Simulation summary

MnSiO3 in P2_1/c, monoclinic / MS2 / volume: 12 Å³ per atom; vs experimental value: volume = 11.39 Å³/atom (diffraction)
Ni2HfGa in Fm-3m / B3LYP / lattice constant a: 6.113 Å; vs experimental value: a = 6.045 Å (diffraction)
cubic SrTiO3 in Pm-3m / PBEsol, harmonic, on the crystal relaxed again in that / highest phonon at Γ with LO-TO splitting: 764 cm⁻¹
monoclinic KLuW2O8 / optB86b-vdW / volume: 13 Å³ per atom; vs experimental value: volume = 12.85 Å³/atom (293 K, diffraction)